First-principles data

compound, space group, case, experiment, method, remark, result
cubic K2SnBr6, Fm-3m, +1.6% biaxial strain in the (001) plane, unstrained K2SnBr6 (phase not stated): density 3.783 g/cm³, r2SCAN, -, density 3.683 g/cc; mean nearest-neighbour distance 2.871 Å; distance from bromine to the closest atom in its first coordination shell 2.608 Å; distance from bromine to the furthest atom in its first coordination sphere 2.624 Å; strain perpendicular to the (001) plane -1.781 %
TaNbMo4, F-43m, -, -, PBEsol, -, density 10.90 g/cc; mean nearest-neighbour distance 2.757 Å; lattice parameter along the a axis 7.373 Å; average Mo-site bond length (6 nearest neighbors) 2.607 Å
rhombohedral Zn₂CdMg₂O₅, No. 160, "ordering with R3m symmetry, 10% of pairs unlike", -, PBE, -, density 4.693 g/cc; mean nearest-neighbour distance 2.018 Å; lattice parameter along the a axis 3.321 Å; unit-cell parameter c 82.65 Å
orthorhombic GeSi₄C₅, No. 44, -, -, r2SCAN, -, density 3.827 g/cc; mean nearest-neighbour distance 1.889 Å; lattice parameter along the a axis 3.109 Å; lattice parameter b 15.55 Å; unit-cell parameter c 4.396 Å; average Ge-site bond length (4 nearest neighbors) 1.964 Å
orthorhombic Pb₂Li₇, No. 65, -, "Pb2Li7 (hexagonal, P321): density 4.53 g/cm³ (helium displacement densitometer)", PBE, -, density 4.564 g/cc; mean nearest-neighbour distance 2.800 Å; lattice parameter along the a axis 10.12 Å; lattice parameter b 13.97 Å; unit-cell parameter c 4.763 Å; average Pb-site bond length (14 nearest neighbors) 3.080 Å
orthorhombic CdFeSi₂, No. 31, at 6 GPa, -, PBEsol, -, density 6.142 g/cc; mean nearest-neighbour distance 2.287 Å; average Cd-site bond length (6 nearest neighbors) 2.714 Å
antiperovskite AlLa₃N, No. 221, -, a = 5.095 Å (X-ray powder diffraction), PBEsol, -, density 5.980 g/cc; mean nearest-neighbour distance 2.722 Å; lattice parameter along the a axis 5.028 Å; average La-site bond length (2 nearest neighbors) 2.514 Å
cubic Ta₂Cd₂O₇, No. 227, -, "a = 10.376 Å (cubic, romeite type)", PBE, -, density 7.985 g/cc; mean nearest-neighbour distance 2.065 Å; lattice parameter along the a axis 10.52 Å; average Cd-site bond length (2 nearest neighbors) 2.276 Å
hexagonal CrWSb₂, No. 187, -, -, PBE, not the ground state, density 10.12 g/cc; mean nearest-neighbour distance 2.754 Å; lattice parameter along the a axis 3.453 Å; unit-cell parameter c 7.620 Å; average Cr-site bond length (6 nearest neighbors) 2.751 Å
NbTi3O8, Immm, -, -, PBEsol, -, density 4.712 g/cc; mean nearest-neighbour distance 1.963 Å; lattice parameter along the a axis 5.929 Å; lattice parameter b 6.559 Å; unit-cell parameter c 6.607 Å; average Ti-site bond length (6 nearest neighbors) 1.973 Å
pyrite-type RuTe₂, -, (001) in-plane biaxial strain of +3%, "unstrained RuTe2 (pyrite, Pa-3): density 9.066 g/cm³", PBE, -, density 8.344 g/cc; mean nearest-neighbour distance 2.685 Å; distance from ruthenium to the closest atom in its first coordination shell 2.685 Å; distance from ruthenium to the furthest atom in its first coordination sphere 2.743 Å; strain perpendicular to the (001) plane -1.045 %
orthorhombic HfGeNb₂O₈, No. 25, -, -, r2SCAN+rVV10, -, density 7.338 g/cc; mean nearest-neighbour distance 1.985 Å; lattice parameter along the a axis 3.477 Å; lattice parameter b 3.530 Å; unit-cell parameter c 10.42 Å; average Nb-site bond length (4 nearest neighbors) 1.989 Å
InGaGe, P63/mmc, -, -, PBEsol, -, density 6.391 g/cc; mean nearest-neighbour distance 2.747 Å; lattice parameter along the a axis 4.333 Å; unit-cell parameter c 8.219 Å; average Ga-site bond length (3 nearest neighbors) 2.502 Å
HfNbSi4, F222, -, -, PBE, -, density 6.889 g/cc; mean nearest-neighbour distance 2.595 Å; lattice parameter along the a axis 4.951 Å; lattice parameter b 8.514 Å; unit-cell parameter c 8.778 Å; average Nb-site bond length (10 nearest neighbors) 2.770 Å
Mg2HgS2Se, Cm, -, -, LDA, -, density 4.571 g/cc; mean nearest-neighbour distance 2.453 Å; lattice parameter along the a axis 13.46 Å; lattice parameter b 4.095 Å; unit-cell parameter c 5.708 Å; lattice parameter β (conventional cell) 115.1 deg
rhombohedral TaHfAl₄C₅, No. 160, -, -, PBEsol, -, density 6.986 g/cc; mean nearest-neighbour distance 2.049 Å; lattice parameter along the a axis 3.276 Å; unit-cell parameter c 40.47 Å; average Ta-site bond length (6 nearest neighbors) 2.284 Å
Fe3CoPd3Ni5, Pmm2, -, -, PBE, -, density 9.380 g/cc; mean nearest-neighbour distance 2.546 Å; lattice parameter along the a axis 3.661 Å; lattice parameter b 3.703 Å; unit-cell parameter c 10.96 Å; average Pd-site bond length (12 nearest neighbors) 2.621 Å
tetragonal ZnSnO₂, No. 129, -, -, rev-vdW-DF2, -, density 5.251 g/cc; mean nearest-neighbour distance 2.141 Å; lattice parameter along the a axis 3.942 Å; unit-cell parameter c 8.795 Å; average Zn-site bond length (4 nearest neighbors) 2.012 Å
PdPt, P-3m1, -, -, PBE, -, density 16.12 g/cc; mean nearest-neighbour distance 2.760 Å; lattice parameter along the a axis 2.760 Å; unit-cell parameter c 9.414 Å; average Pt-site bond length (12 nearest neighbors) 2.807 Å
monoclinic GaSc₂Y₃N₆, No. 10, -, -, r2SCAN, -, density 5.428 g/cc; mean nearest-neighbour distance 2.249 Å; lattice parameter along the a axis 5.810 Å; lattice parameter b 3.300 Å; unit-cell parameter c 8.146 Å; lattice parameter β (conventional cell) 91.35 deg
trigonal InCuAg, No. 156, -, -, LDA, -, density 9.897 g/cc; mean nearest-neighbour distance 2.657 Å; lattice parameter along the a axis 4.489 Å; unit-cell parameter c 5.503 Å; average Ag-site bond length (14 nearest neighbors) 2.940 Å
Pt3Fe2Ni, Pmm2, -, -, PBEsol, -, density 15.77 g/cc; mean nearest-neighbour distance 2.578 Å; lattice parameter along the a axis 2.680 Å; lattice parameter b 3.643 Å; unit-cell parameter c 8.151 Å; average Pt-site bond length (12 nearest neighbors) 2.680 Å
monoclinic CoPS₃, No. 12, -, "a = 5.895, b = 10.19 Å (monoclinic layered, single crystal, 160 K, single-crystal neutron diffraction, on the paper's own axes)", rev-vdW-DF2, -, density 3.567 g/cc; mean nearest-neighbour distance 2.159 Å; lattice parameter along the a axis 5.791 Å; lattice parameter b 9.997 Å; unit-cell parameter c 6.281 Å; lattice parameter β (conventional cell) 107.6 deg
B20 NiSi, P213, +1% uniaxial strain along [001], "unstrained NiSi (B31 (MnP type), Pnma): density 5.86 g/cm³", PBEsol, -, density 6.448 g/cc; mean nearest-neighbour distance 2.343 Å; distance from silicon to the closest atom in its first coordination shell 2.343 Å; distance from silicon to the furthest atom in its first coordination sphere 2.433 Å; average lateral strain -0.411 %
orthorhombic Sc₂GaBN₄, No. 25, -, -, rev-vdW-DF2, -, density 3.361 g/cc; mean nearest-neighbour distance 1.758 Å; lattice parameter along the a axis 3.040 Å; lattice parameter b 6.255 Å; unit-cell parameter c 5.884 Å; average Sc-site bond length (3 nearest neighbors) 2.028 Å
orthorhombic Li₃LaBa₂O₇, No. 47, -, -, PBEsol, -, density 5.151 g/cc; mean nearest-neighbour distance 2.112 Å; lattice parameter along the a axis 3.870 Å; lattice parameter b 3.901 Å; unit-cell parameter c 11.67 Å; mean distance between the Li site and its first-shell neighbors 1.968 Å
monoclinic ZrSn₂GeS₄Se₄, No. 5, -, -, r2SCAN, -, density 3.898 g/cc; mean nearest-neighbour distance 2.378 Å; lattice parameter along the a axis 8.487 Å; lattice parameter b 10.03 Å; unit-cell parameter c 8.469 Å; lattice parameter β (conventional cell) 91.64 deg
zinc-blende SiGe, -, -, -, PBEsol, -, density 3.941 g/cc; mean nearest-neighbour distance 2.398 Å; lattice parameter along the a axis 5.537 Å; d_min(Si–any atom) 2.398 Å
orthorhombic Au₃Cl₂Br, No. 71, -, -, PBE, -, density 7.586 g/cc; mean nearest-neighbour distance 2.641 Å; lattice parameter along the a axis 3.831 Å; lattice parameter b 7.676 Å; unit-cell parameter c 11.04 Å; average Au-site bond length (6 nearest neighbors) 2.998 Å
SnSi3O8, Fmm2, -, -, PBEsol, -, density 2.283 g/cc; mean nearest-neighbour distance 1.636 Å; lattice parameter along the a axis 5.430 Å; lattice parameter b 12.99 Å; unit-cell parameter c 13.65 Å; average Sn-site bond length (4 nearest neighbors) 1.908 Å
FePt2Au, P4/mmm, -, -, PBEsol, not the ground state, density 17.98 g/cc; mean nearest-neighbour distance 2.745 Å; lattice parameter along the a axis 3.942 Å; unit-cell parameter c 3.822 Å; average Au-site bond length (12 nearest neighbors) 2.759 Å
trigonal Ge₂SbBiTe₅, No. 156, -, -, rVV10, -, density 6.335 g/cc; mean nearest-neighbour distance 3.015 Å; lattice parameter along the a axis 4.361 Å; unit-cell parameter c 35.46 Å; average Bi-site bond length (3 nearest neighbors) 3.084 Å